First-principles data

PET-OMat-S (machine-learned potential) run on In₃As₂Sb (space group #156) finished: average κ_L at 300 K = 7.957 W m-1 K-1, lattice contribution to the thermal conductivity normal to the c axis at 300 K = 8.053 W m-1 K-1, lattice contribution to the c-axis thermal conductivity at 300 K = 7.765 W m-1 K-1, directionally averaged lattice thermal conductivity at 300 K without isotope scattering = 7.978 W m-1 K-1
N12 run on CdGa₂S₄ (space group #111) finished: G_H = 24.99 GPa, isotropic Young's modulus in the Voigt–Reuss–Hill (VRH) scheme = 64.07 GPa, elastic tensor component C11 = 74.40 GPa, elastic tensor component C12 = 51.88 GPa, elastic tensor component C13 = 31.94 GPa
r2SCAN run on Sn₂CGe (space group #186), -3.6% biaxial strain in (101̄0), no Poisson relaxation finished: lowest optical phonon frequency at Γ (imaginary shown as negative) = 32.34 cm^-1
HSE06 run on AcBr₂I (space group #63) finished: computed band gap = 3.79 eV
PBEsol run on Pt₇Te (space group #225) finished: Poisson's ratio ν_H in the Hill approximation = 0.439, polycrystalline P-wave velocity = 3.829 km/s, speed of sound (shear waves, polycrystal) = 1.265 km/s, Debye temperature (elastic) = 170.7 K
HSEsol run on AgErS₂ (space group #166) finished: maximum spin magnetic moment on a single atom = 2.990 Bohr magnetons
PBEsol run on Sr2CuAl (space group R3m), on the lattice of Sr2PtAl finished: DOS within ~0.2 eV of E_F = 0.979 states/eV per atom, avg. Fermi velocity v_F = 2.972 10⁵ m/s
r2SCAN run on CaPt₃B₂ (space group #191) finished: ρ_0λ along c = 7.834 10⁻¹⁶ Ω m²
LDA run on BaSrGe (space group #216) (remark: without LO-TO splitting) finished: highest phonon wavenumber at q = 0 (without LO–TO splitting) = 118 cm^-1
r²SCAN+SOC run on CaLa₂Zn₃ (space group #123) finished: mean atomic volume = 25.9 A^3/atom
PBEsol run on NaCu₂VSe₄ (space group #111) (remark: doubtful) finished: CBM effective mass = 2.46 mₑ
HSE06 run on LiFe₂IO₆ (space group #146), at the lattice parameters of LiNi₂IO₆ finished: computed E_g (direct) = 2.828 eV, maximum spin magnetic moment on a single atom = 4.065 Bohr magnetons
rVV10 run on FeAs₂O (space group #26), -3.6% strain along the [100] axis, no transverse cell relaxation finished: computed band gap = 0.16 eV
r2SCAN run on Ti2FeCoAl8 (space group I4/mmm), on the lattice of Mn2FeCoAl8 finished: computed band gap = 0.00 eV
HSE06 run on Sc₂MgSe₄ (space group #160) finished: computed band gap = 1.44 eV; vs observed: Sc2MgSe4 (Fd-3m): band gap 2.3 eV (powder, optical absorption)
HSE06 run on LiYS₂ (space group #166) finished: computed band gap = 2.89 eV
r2SCAN run on ZrSi₂C₃ (space group #44) finished: CBM effective mass = 0.34 mₑ
TPSS run on CsRbCaBrI₃ (space group #44) finished: computed E_g (direct) = 4.296 eV
PBEsol run on wolframite-type MgMoO₄, at 2 GPa finished: mean atomic volume = 10.7 A^3/atom; vs observed: MgMoO4 (C2/m) at ambient pressure: volume 13.23 Å³/atom (293 K, diffraction)
LDA run on Ca₂Ir₂ZnSi (space group #99) finished: mean atomic volume = 19.2 A^3/atom
r2SCAN run on YInO₃ (space group #62), strained +1.5% in shear between [001] and [010] (remark: without LO-TO splitting) finished: highest phonon wavenumber at q = 0 (without LO–TO splitting) = 630 cm^-1; vs observed: unstrained YInO3 (P63cm): highest zone-centre phonon 611 cm⁻¹ (powder, 295 K, Raman)
SevenNet-0 (machine-learned potential) run on Co2FeAl (space group Fm-3m) (remark: without LO-TO splitting) finished: highest phonon wavenumber at q = 0 (without LO–TO splitting) = 312 cm^-1
HSE06 run on InAlO₂ (space group #33) finished: ΔE_f = -2.13 eV/atom
GFN1-xTB (tight binding) run on ZrS3 (space group P21/m) (remark: doubtful: it relaxed to a cell whose proportions differ from the given one's by over 8%) finished: computed E_g (direct) = 1.181 eV; vs observed: smallest direct gap 2.57 eV (ZrSe3 type, single crystal, E perpendicular to b, optical absorption)
vdW-DF-cx run on B1 SrO finished: mean atomic volume = 16.9 A^3/atom; vs observed: volume 17.19 Å³/atom (298 K, diffraction)
HSE06 run on NbAgCo₂Ni₂ (space group #44) (remark: doubtful) finished: maximum phonon frequency at Γ (simulation cell) = 367.0 cm^-1, mixing energy relative to NbAgCo₄ and NbAgNi₄ in the F4̄3m structure = -9.916 meV atom⁻¹
r2SCAN run on CaAl₂C₂ (space group #164), at 2 GPa finished: mean atomic volume = 12.8 A^3/atom
HSE06 run on In₄AlN₄As (space group #44) finished: ΔE_f = -0.05 eV/atom
r²SCAN+D3(BJ) run on AgAlO2 (space group P63/mmc), +1.5% biaxial strain in the (11-20) plane finished: strain energy = 6.677 meV atom⁻¹, ⟨σ_∥⟩ (tension positive) = 6.363 GPa
PET-OMat-S (machine-learned potential) run on Cu₄ZnGe₂ (space group #123) finished: ΔE_f = 0.07 eV/atom
vdW-DF3-opt2 run on BaAuZn2Si (space group I4mm) finished: lowest optical phonon frequency at Γ (imaginary shown as negative) = 78.98 cm^-1
BEEF-vdW run on AgMgAsS₄ (space group #82) finished: CBM effective mass = 0.32 mₑ